formula & space group & case & method & volume [Å³ per atom] & measured \\
\hline
cubic zinc monosulfide & - & (001) in-plane biaxial strain of +1.2% & DFT (PBE) & 20.3 & unstrained ZnS (F-43m): volume = 20.51 Å³/atom (diffraction) \\
Mg2SiO4 & Fd-3m & - & PET-OMat-S (machine-learned potential) & 9.7 & volume = 9.36 Å³/atom (diffraction) \\
w-boron nitride & - & at a pressure of 7.5 GPa & MACE-MPA-0 (machine-learned potential) & 5.8 & BN (F-43m) at ambient pressure: volume = 5.91 Å³/atom (diffraction) \\
cesium hexaiodoplatinate(IV) (Cs2PtI6) & Fm-3m & - & DFT (PBE) & 45.2 & volume = 38.59 Å³/atom (diffraction) \\
WC-type molybdenum monophosphide & - & (10-10) in-plane biaxial strain of +1.5% & DFT (PBEsol) & 14.4 & unstrained MoP (P-6m2): volume = 14.35 Å³/atom (diffraction) \\
YTlSe2 & I4/mcm & - & vdW-DF2 & 33.7 & - \\
IrAl3 & P63/mmc & - & DFT (PBEsol) & 15.3 & - \\
cadmium(II) telluride (CdTe) & - & (001) in-plane biaxial strain of +3% & Stillinger-Weber (force field) & 35.5 & unstrained CdTe (F-43m): volume = 34.01 Å³/atom (diffraction) \\
half-Heusler NiLuSb & - & - & DFT (PBEsol) & 19.7 & volume = 20.04 Å³/atom (diffraction) \\
InZrN2 & P4/nmm & 2/2 superlattice & r2SCAN meta-GGA & 12.4 & - \\
zirconium disilicide (ZrSi2) & Fddd & - & r2SCAN meta-GGA & 16.6 & ZrSi2 (Cmcm): volume = 16.71 Å³/atom (diffraction) \\
C40 niobium disilicide & - & - & DFT (PBE) & 14.8 & volume = 14.60 Å³/atom (diffraction) \\
B2NAs & P-4m2 & uniaxial strain ∥ [110]: +3% & r2SCAN meta-GGA & 9.8 & - \\
SrMg2Sb2 & C2/m & - & revTPSS & 30.3 & SrMg2Sb2 (P-3m1): volume = 29.96 Å³/atom (diffraction) \\
spinel cadmium aluminum oxide & Fd-3m & - & DFT (PBEsol) & 10.6 & - \\
Al2LaGe2 & P-3m1 & uniaxial strain ∥ [0001]: -2% & AM05 & 21.8 & unstrained Al2LaGe2 (P-3m1): volume = 22.43 Å³/atom (diffraction) \\